Calculated properties

DFT-PBEsol run on spinel CdS₄Y₂, +3% (001) biaxial strain (remark: doubtful) finished: low-frequency dielectric constant = 15.2
r²SCAN+D3(BJ)-ATM run on potassium fluoride (KF) (Fm3̄m, #225), uniaxially strained by +2% along [001], zero transverse strain finished: low-frequency dielectric constant = 5.6 [expt.: unstrained KF (Fm-3m): static permittivity = 5.46]
DFT-PBEsol run on magnesium cadmium oxide (Mg₃CdO₄) (Pm3̄m, #221), under 1.5 GPa finished: low-frequency dielectric constant = 17.5
PBE+D3(BJ) run on Au2WS4 (P-42m), -3% uniaxial strain along [110] (remark: doubtful) finished: low-frequency dielectric constant = 7.9
DFT (LDA) run on beta-Li₃N (P6₃/mmc, #194) finished: low-frequency dielectric constant = 12.3 [expt.: Li3N (P6/mmm): static permittivity = 6 (along c, infrared reflectivity)]
DFT-PBEsol run on strontium hafnium tin oxide (Sr₂HfSnO₆) (C2/m, #12), under 4 GPa finished: low-frequency dielectric constant = 20.3
DFT-PBEsol run on scandium indium oxide (ScInO₃) (P6₃/mmc, #194) finished: low-frequency dielectric constant = 16.2
DFT-PBE run on yttrium aluminum nitride (YAl₃N₄) (Cmmm, #65), +3% (001) biaxial strain finished: low-frequency dielectric constant = 188.4
PBE+D3(BJ) run on tungsten sulfide (WS₂) (P6₃/mmc, #194), -2% (0001) biaxial strain finished: low-frequency dielectric constant = 11.6
PBE+D3(BJ) run on P₂Pd₃S₈ (P3̄m1, #164), -1.5% axial strain in the [11̄00] direction finished: low-frequency dielectric constant = 8.2
DFT-PBEsol run on tin oxide (SnO₂) (Fd3̄m, #227) finished: low-frequency dielectric constant = 7.1 [expt.: SnO2 (cassiterite, P42/mnm): static permittivity = 14 (natural mineral grains)]
PBE+D3 run on BC₂N (Pmm2, #25), +4.5% axial strain in the [010] direction finished: low-frequency dielectric constant = 8.0